Calculations on CaRuSi₂ [P4/mmm] with HSE12+SOC yield a DOS near EF (about ±0.2 eV) of 0.199 states/eV per atom and an average Fermi velocity of 3.144 10⁵ m/s.

Calculations on CaYSbS [R3m] with rSCAN yield a DOS near EF (about ±0.2 eV) of 0.047 states/eV per atom.

Calculations on Hf2SnN [R-3m] with WC yield a DOS near EF (about ±0.2 eV) of 0.494 states/eV per atom and an average Fermi velocity of 5.862 10⁵ m/s.

With r2SCAN, we obtain for SrAuCuGe₂ [I4̄m2] (+0.75% biaxial strain in the (001) plane) a DOS near EF (about ±0.2 eV) of 0.303 states/eV per atom, an energy difference ΔE with respect to the unstrained lattice of 0.843 meV per atom and a ⟨σ∥⟩ (tension positive) of 0.952 GPa.

With r2SCAN, we obtain for YAu₃B₂ [P6/mmm] (on the lattice of YIr3B2) a DOS near EF (about ±0.2 eV) of 0.456 states/eV per atom, a Drude plasma energy ħω_p averaged over directions of 6.000 eV, an unscreened plasma energy in the basal plane of 5.505 eV, a c-axis unscreened plasma energy of 6.883 eV, an orientationally averaged ρλ figure of merit of 9.361 10⁻¹⁶ Ω m² and a basal-plane ρλ of 10.99 10⁻¹⁶ Ω m².

With r2SCAN+SOC, we obtain for L10 NiFe [P4/mmm] (+1.2% shear strain between [001] and [100]) a DOS near EF (about ±0.2 eV) of 0.637 states/eV per atom, a largest local magnetic moment (spin contribution) of 2.925 μB and a largest orbital moment magnitude on any atom of 0.043 μB. As measured, unstrained NiFe (alloy, Fm-3m) has an ordered moment of 2.6 μB (for Fe, neutron diffuse scattering).

With PBEsol, we obtain for BaAgZn2Ga [Imm2] a DOS near EF (about ±0.2 eV) of 0.501 states/eV per atom, a Voigt–Reuss–Hill shear modulus of 17.65 GPa, a Hill Young's modulus EH of 47.81 GPa, a Drude plasma energy ħω_p averaged over directions of 4.299 eV, an orientationally averaged ρλ figure of merit of 18.29 10⁻¹⁶ Ω m² and a VRH Poisson's ratio of 0.354.

Calculations on Pt3Al [Pm-3m] with HSE06 yield a DOS near EF (about ±0.2 eV) of 0.562 states/eV per atom and an average Fermi velocity of 4.547 10⁵ m/s.

With WC, we obtain for MgLaAlPb₂ [P3m1] a DOS near EF (about ±0.2 eV) of 0.184 states/eV per atom, a Voigt–Reuss–Hill shear modulus of 23.37 GPa, a Hill Young's modulus EH of 60.79 GPa, an elastic constant C11 of 88.84 GPa, an elastic constant C12 of 31.00 GPa and an elastic constant C13 of 35.06 GPa.

Calculations on ordered PbGe₀.₄Si₀.₆ [R3m] (on the lattice of Sn5Ge2Si3) with PBEsol (remark: doubtful) yield a DOS near EF (about ±0.2 eV) of 0.371 states/eV per atom.

Calculations on Sc₂N [P3̄m1] with vdW-DF-cx yield a DOS near EF (about ±0.2 eV) of 0.952 states/eV per atom and an average Fermi velocity of 2.400 10⁵ m/s.

Calculations on Ti₃Cu [Fm3̄m] (on the lattice of Ti3Ir) with HSE12s (remark: doubtful: the cells may be in different spin or electronic states, so their differences needn't come from the stated change) yield a DOS near EF (about ±0.2 eV) of 0.346 states/eV per atom.